1. brucite MgH2O2, freestanding sheet, layer count 2: PBE+D3(BJ) EA 1.15 eV
2. GeP in C2/m, sheet, 3 layers: r²SCAN+rVV10 EA 4.25 eV
3. monoclinic SnGeSb4Se8 in C2/m, freestanding sheet, layer count 2: hybrid DFT (HSE06) EA 4.91 eV
4. monoclinic CaMgH4(100) slab in P21/m, 17.3-Å-thick slab: DFT (LDA) EA 3.24 eV
5. rhombohedral SnGeSeTe(11-20) slab in R3m, 19.1-Å-thick slab: DFT-PBEsol EA 4.22 eV
6. orthorhombic Al3PAs2(010) slab in Imm2, 18.0-Å-thick slab: LAK EA 4.16 eV
7. orthorhombic TiO2(001) slab in Pnma, 9.1-Å-thick slab: DFT-PBE EA 4.11 eV; vs lab value: TiO2 (phase not stated): electron affinity 4.1 eV
8. orthorhombic Ga2AlAs2Sb(010) slab in Imm2, 10.3-Å-thick slab: DFT-PBEsol EA 4.30 eV
9. cubic SnS2(001) slab in Fd-3m, 5.3-Å-thick slab: DFT (LDA) EA 5.03 eV; vs lab value: SnS2 (2H polytype, hexagonal layered, P-3m1): electron affinity 4.16 eV (single crystal, (001) face, 300 K, IPES and XPS secondary electron cut-off)
10. trigonal CaBe2As2(11-20) slab in P-3m1, 3.9-Å-thick slab: WC EA 2.37 eV
11. tetragonal Sc3Al2N5(110) slab in I4/mmm, 8.7-Å-thick slab: DFT-PBEsol EA 2.82 eV
12. rock-salt TlBr in Fm-3m, (001) surface, 13.5 Å film: PBE+rVV10L EA 2.84 eV